r²SCAN predicts that ZnTiF₆ [R3̄] has an a-axis length of 5.146 Å, a lattice constant c of 13.52 Å, a crystal density of 3.653 g/cm³ and an average nearest-neighbor distance ⟨dNN⟩ of 1.890 Å.
r²SCAN predicts that ordered ZnGe₀.₅Si₀.₅As₂ [I4̄2m] has an a-axis length of 5.564 Å, a lattice constant c of 11.35 Å, a crystal density of 5.019 g/cm³ and an average nearest-neighbor distance ⟨dNN⟩ of 2.407 Å.
HSE06 gives Cs₂K₂ZnSb₂ [R3̄m] an a-axis length of 6.389 Å, a lattice constant c of 28.71 Å, a crystal density of 3.205 g/cm³ and an average nearest-neighbor distance ⟨dNN⟩ of 3.176 Å.
r²SCAN predicts that TiCo2Ni [Cmmm] (remark: doubtful) has an a-axis length of 5.004 Å, a lattice constant b of 5.003 Å, a lattice constant c of 3.695 Å, a crystal density of 8.058 g/cm³, an average nearest-neighbor distance ⟨dNN⟩ of 2.502 Å and an average distance from Ni to its 12 nearest neighbors of 2.539 Å.
r²SCAN gives CdHg₅Te₆ [P3m1] (-1.6% uniaxial strain along [0001]) an a-axis length of 4.671 Å, a lattice constant c of 22.39 Å, a crystal density of 7.384 g/cm³, an average nearest-neighbor distance ⟨dNN⟩ of 2.835 Å, a min. Te–1NN distance of 2.828 Å and a longest Te bond length in the first coordination shell of 2.843 Å.
HSE06+D3 predicts that Mg2Ga2S2Se3 [P-3m1] has an a-axis length of 3.815 Å, a lattice constant c of 15.75 Å, a crystal density of 4.091 g/cm³ and an average nearest-neighbor distance ⟨dNN⟩ of 2.386 Å.
r²SCAN gives WAlO₄ [Cmmm] (-2% biaxial strain in the (001) plane) an a-axis length of 6.206 Å, a lattice constant b of 6.503 Å, a lattice constant c of 2.869 Å, a crystal density of 7.882 g/cm³, an average nearest-neighbor distance ⟨dNN⟩ of 1.867 Å and a min. Al–1NN distance of 1.855 Å. In the lab, unstrained WAlO4 (C2/m) shows a density of 7.69 g/cm³ (single crystal).
r²SCAN gives Tl₂HSBr [P2₁/m] an a-axis length of 6.610 Å, a lattice constant b of 4.660 Å, a lattice constant c of 9.398 Å, a crystal density of 6.375 g/cm³, an average nearest-neighbor distance ⟨dNN⟩ of 2.396 Å and a conventional unit-cell parameter β of 110.1 deg.
r²SCAN predicts that chalcopyrite ZnGeP2 [I-42d] (-1.5% biaxial strain in the (001) plane) has an a-axis length of 5.365 Å, a lattice constant c of 10.87 Å, a crystal density of 4.245 g/cm³, an average nearest-neighbor distance ⟨dNN⟩ of 2.329 Å, a min. Zn–1NN distance of 2.343 Å and a longest Zn bond length in the first coordination shell of 2.343 Å. In the lab, unstrained ZnGeP2 (chalcopyrite, I-42d) shows a = 5.465, c = 10.771 Å (298 K) and a density of 4.17 g/cm³.
r²SCAN predicts that Ga₂AlN₂P [P3m1] has an a-axis length of 3.368 Å, a lattice constant c of 16.74 Å, a crystal density of 4.553 g/cm³ and an average nearest-neighbor distance ⟨dNN⟩ of 2.003 Å.
HSE06 gives BaAu₂P₄ [Fddd] (-1% biaxial strain in the (010) plane) an a-axis length of 6.338 Å, a lattice constant b of 9.220 Å, a lattice constant c of 22.26 Å, a crystal density of 6.691 g/cm³, an average nearest-neighbor distance ⟨dNN⟩ of 2.414 Å and a min. Au–1NN distance of 2.359 Å. Measurements on BaAu2P4 (Fddd) find a = 6.517, b = 8.867, c = 21.844 Å (293 K, diffraction, on the paper's own axes).
r²SCAN gives Au₃InSb₂ [I4/mmm] an a-axis length of 3.974 Å, a lattice constant c of 17.62 Å, a crystal density of 11.33 g/cm³ and an average nearest-neighbor distance ⟨dNN⟩ of 2.780 Å.
r²SCAN gives InGa2Al3P6 [P-4m2] (at 1.5 GPa) an a-axis length of 3.890 Å, a lattice constant c of 16.53 Å, a crystal density of 3.460 g/cm³, an average nearest-neighbor distance ⟨dNN⟩ of 2.370 Å, a min. Ga–1NN distance of 2.364 Å and a longest Ga bond length in the first coordination shell of 2.365 Å.
HSE06 gives AlB₃AsSb₃ [Pmm2] an a-axis length of 3.767 Å, a lattice constant b of 7.546 Å, a lattice constant c of 5.410 Å, a crystal density of 5.395 g/cm³ and an average nearest-neighbor distance ⟨dNN⟩ of 2.231 Å.
r²SCAN predicts that ordered In₀.₂₅Al₀.₇₅P₀.₅Sb₀.₅ [R3m] has an a-axis length of 4.198 Å, a lattice constant c of 41.06 Å, a crystal density of 3.984 g/cm³ and an average nearest-neighbor distance ⟨dNN⟩ of 2.484 Å.
r²SCAN predicts that ordered Sc₀.₂₅Ga₀.₂₅Al₀.₅N [P4̄2m] (+1.5% biaxial strain in the (001) plane) has an a-axis length of 4.583 Å, a lattice constant c of 4.487 Å, a crystal density of 3.960 g/cm³, an average nearest-neighbor distance ⟨dNN⟩ of 1.946 Å, a min. Ga–1NN distance of 1.984 Å and a longest Ga bond length in the first coordination shell of 1.984 Å.
r²SCAN gives Mg₂La₂Pd [I4/mmm] (+3% biaxial strain in the (001) plane) an a-axis length of 3.763 Å, a lattice constant c of 19.84 Å, a crystal density of 5.117 g/cm³, an average nearest-neighbor distance ⟨dNN⟩ of 3.140 Å, a min. Pd–1NN distance of 3.153 Å and a longest Pd bond length in the first coordination shell of 3.153 Å.
r²SCAN gives C15 NbCr₂ an a-axis length of 6.914 Å, a crystal density of 7.914 g/cm³, an average nearest-neighbor distance ⟨dNN⟩ of 2.585 Å and an average distance from Cr to its 6 nearest neighbors of 2.444 Å. As measured, it has a = 6.991 Å (C15) and a density of 7.7 g/cm³ (C15, 298 K).
HSE06 gives LiCu₂VSe₄ [P4̄2m] an a-axis length of 5.627 Å, a lattice constant c of 6.243 Å, a crystal density of 4.207 g/cm³, an average nearest-neighbor distance ⟨dNN⟩ of 2.363 Å and an average distance from Se to its 4 nearest neighbors of 2.423 Å.
r2SCAN+rVV10 gives HfSn₄Se₁₀ [P3̄m1] an a-axis length of 3.810 Å, a lattice constant c of 31.19 Å, a crystal density of 6.112 g/cm³ and an average nearest-neighbor distance ⟨dNN⟩ of 2.703 Å.
PBEsol gives NbGaF₆ [P312] (remark: doubtful) an a-axis length of 5.617 Å and a lattice constant c of 5.452 Å.
r²SCAN gives ordered AlP₀.₆Sb₀.₄ [R3m] (-4.5% biaxial strain in the (10-10) plane) an a-axis length of 4.119 Å, a lattice constant c of 47.80 Å, a crystal density of 3.484 g/cm³, an average nearest-neighbor distance ⟨dNN⟩ of 2.389 Å, a min. P–1NN distance of 2.308 Å and a longest P bond length in the first coordination shell of 2.452 Å.
r²SCAN predicts that PbSnSSe [R3m] has an a-axis length of 4.240 Å, a lattice constant c of 41.59 Å, a crystal density of 6.724 g/cm³, an average nearest-neighbor distance ⟨dNN⟩ of 2.971 Å, a min. S–1NN distance of 2.908 Å and a longest S bond length in the first coordination shell of 3.017 Å.
r²SCAN gives AlBiSbInO₆ [R3] (at 2 GPa) an a-axis length of 5.640 Å, a lattice constant c of 13.97 Å, a crystal density of 7.359 g/cm³, an average nearest-neighbor distance ⟨dNN⟩ of 1.990 Å and a ⟨dNN⟩ (Al site, 6-fold coordination) of 1.944 Å.